r²SCAN predicts that LuSc3AlN5 (#160) (remark: doubtful: it includes the strain energy of another functional's geometry) has a ΔEf of -1.99 eV atom⁻¹.

SevenNet-l3i5 (machine-learned potential) gives Ru2CoIrSi8 (R3m) a ΔEf of -0.44 eV atom⁻¹.

GGA-PBE gives ZrSi3C2Ge2 (#156) (remark: doubtful: it includes the strain energy of another functional's geometry) a ΔEf of 0.16 eV atom⁻¹.

RPBE gives Pb3ZrTi2O9 (#6) (remark: doubtful: it includes the strain energy of another functional's geometry) a ΔEf of -2.24 eV atom⁻¹.

GGA-PBE gives PbCaNb2O6 (#123) (remark: doubtful: it includes the strain energy of another functional's geometry) a ΔEf of -2.33 eV atom⁻¹.

Measurements on ZrMn2 (P63/mmc) find a formation enthalpy of -66.6 kJ/mol (high-temperature drop calorimetry). MACE-MPA-0 (machine-learned potential) predicts that ZrMn2 Laves phase has a ΔEf of -0.23 eV atom⁻¹.

DFT-LDA predicts that Sn2GeC7 (#44) has a ΔEf of 1.04 eV atom⁻¹.

Experiment gives ScAl2 (Fd-3m) a formation enthalpy of -141.6 kJ/mol (reaction calorimetry). SevenNet-l3i5 (machine-learned potential) predicts that MgCu2-type ScAl2 has a ΔEf of -0.51 eV atom⁻¹.

GGA-PBEsol gives ordered In0.25Ga0.75P0.75As0.25 (#156) a ΔEf of -0.30 eV atom⁻¹.

GGA-PBEsol gives ZrMoO5 (#107) a ΔEf of -2.49 eV atom⁻¹.

GGA-PBE gives Li3AuI4 (#139) a ΔEf of -0.94 eV atom⁻¹.

PBE+D3(BJ) predicts that AgGaSSe (#160) has a ΔEf of -0.02 eV atom⁻¹.

PBE+U gives Na2CoVF7 (#12) a ΔEf of -2.94 eV atom⁻¹.

PET-MAD-S 1.6 (machine-learned potential) predicts that AlBP2 (P-6m2) (remark: doubtful: it includes the strain energy of another functional's geometry) has a ΔEf of 0.35 eV atom⁻¹.

GGA-PBEsol predicts that SnSSe (C2) has a ΔEf of -0.38 eV atom⁻¹.

PET-MAD-S 1.6 (machine-learned potential) predicts that Ag2HgSn (#216) has a ΔEf of 0.16 eV atom⁻¹.

MACE-MPA-0 (machine-learned potential) gives ordered SrTe0.75Se0.25 (#221) a ΔEf of -1.82 eV atom⁻¹.

r²SCAN gives TaGe2 (I4/mmm) a ΔEf of -0.14 eV atom⁻¹.

In the lab, PtO2 (phase not stated) shows a formation enthalpy of -134 kJ/mol (298 K). rSCAN predicts that PtO2 (Fm-3m) (remark: doubtful: it includes the strain energy of another functional's geometry) has a ΔEf of -0.08 eV atom⁻¹.

GGA-PBE gives HfTa2Fe (P4/mmm) (remark: doubtful: it includes the strain energy of another functional's geometry) a ΔEf of 0.02 eV atom⁻¹.

GGA-PBE gives ordered Sc0.25Al0.75N (#156) a ΔEf of -1.40 eV atom⁻¹.

In the lab, Fe3C (Pnma) shows a formation enthalpy of 25.1 kJ/mol (298 K). rSCAN predicts that cementite (Fe3C) (Pnma) (remark: doubtful: it includes the strain energy of another functional's geometry) has a ΔEf of 0.11 eV atom⁻¹.

TPSS gives Sr2BiTaO6 (#25) (remark: doubtful: it includes the strain energy of another functional's geometry) a ΔEf of -2.45 eV atom⁻¹.

DFT-LDA gives CsBi2 (#227) a ΔEf of -0.44 eV atom⁻¹.

GGA-PBEsol gives Ca3GeS (#221) a ΔEf of -0.98 eV atom⁻¹.

GGA-PBE predicts that Nb2VRh9 (#194) has a ΔEf of -0.46 eV atom⁻¹.

PBE+U gives Ba2ReCrO6 (#139) a ΔEf of -2.62 eV atom⁻¹.

MACE-MPA-0 (machine-learned potential) gives Ti3CrN4 (C2/m) a ΔEf of -1.44 eV atom⁻¹.

GGA-PBE gives Tl2InScF6 (#225) (remark: doubtful: it includes the strain energy of another functional's geometry) a ΔEf of -2.69 eV atom⁻¹.

MACE-MPA-0 (machine-learned potential) gives La2PbSiO6 (I4/m) a ΔEf of -2.70 eV atom⁻¹.

PBE+U gives Pb3PdVO6 (R-3c) a ΔEf of -1.43 eV atom⁻¹.

PET-MAD-S 1.6 (machine-learned potential) predicts that Nb2Si4C5 (#166) (remark: doubtful: it includes the strain energy of another functional's geometry) has a ΔEf of -0.11 eV atom⁻¹.